DFT results

Crystal & Symmetry & Case & Theory & Cell volume per atom [Å³ per atom] & experimental value \\
\hline
trigonal PbSi$_9$C$_2$ & P3m1, No. 156 & - & rev-vdW-DF2 & 19.3 & - \\
rhombohedral PbCdSTe & R3m, No. 160 & at a pressure of 0.5 GPa & HSE06 & 26.9 & - \\
tetragonal nitinol (TiNi) & P4/nmm, No. 129 & - & r2SCAN+rVV10 & 13.3 & TiNi (P21/m): volume 13.73 Å³/atom (diffraction) \\
rhombohedral La$_4$ZnAg$_2$Ga intermetallic & R$\bar{3}$m, No. 166 & R$\bar{3}$m-ordered, unlike-pair fraction 100% & PBEsol & 26.0 & - \\
hexagonal URhIn intermetallic & P$\bar{6}$2m, No. 189 & ε$_{biax}$ = +0.5% in the (0001) plane & PBEsol & 20.1 & - \\
monoclinic WIr$_2$ intermetallic & C2/m, No. 12 & - & HSE06 & 14.5 & - \\
PtCoCu2Al6 & P3m1 & - & PBEsol & 14.7 & - \\
Sr3V2O8 & R-3m & +3% biaxial strain in the (0001) plane & CHGNet 0.3.0 (machine-learned potential) & 15.3 & unstrained Sr3V2O8 (R-3m): volume 14.10 Å³/atom (diffraction) \\
orthorhombic SnSc$_2$Se$_2$Te$_2$ & Imm2, No. 44 & - & r2SCAN & 28.4 & - \\
Pb2Zn3SeTe4 & I4mm & - & PBEsol & 26.8 & - \\
hexagonal aluminum diboride (AlB$_2$) & P6/mmm, No. 191 & +3% uniaxial strain parallel to [11$\bar{2}$0] & r2SCAN & 8.7 & - \\
δ-TiH2 & Fm-3m & - & PBEsol & 7.0 & volume 7.25 Å³/atom (diffraction) \\